Calculated properties

| Formula | Symmetry | Case | experiment | Functional | Result |
|---|---|---|---|---|---|
| rhombohedral cadmium(II) chloride | R3̄m, #166 | spin-restricted | CdCl2 (R-3m): cohesive energy 2.57 eV per atom (heats of formation); CdCl2 (hexagonal, R-3m): density 4.047 g/cm³ (298 K) | r²SCAN+rVV10 | theoretical density 4.11 g/cm³; cohesive energy Ec 2.75 eV/atom |
| triclinic Cu₈Ga₇SbO₁₆ | P1, #1 | - | - | DFT-r2SCAN | E_form -1.3 eV/atom |
| tetragonal TiBe₁₆Si₁₅As₃₂ | I4̄, #82 | - | - | r²SCANh | volume per atom 19 Å³ per atom |
| tetragonal Gd₂Sb | I4/mmm, #139 | - | - | r²SCAN+rVV10 | E_form -1.0 eV/atom |
| orthorhombic YZr₂Sn | Cmcm, #63 | - | - | DFT-r2SCAN | E_form -0.5 eV/atom |
| RbBi4Se7 | C2/m | - | - | DFT-r2SCAN | net magnetic moment μ 0.0 μB per atom |
| pyrochlore lanthanum hafnium oxide | Fd3̄m, #227 | - | - | an estimate of Ce³⁺'s light (PBEsol ΔSCF and a learned potential's force constants, scaled to measurement) | estimated photon energy of 5d → 4f emission from trivalent cerium 3.36 eV |
| triclinic Fe₇Co₄Ga | P1̄, #2 | (122) face | - | DFT-r2SCAN | work function Φ 4.8 eV |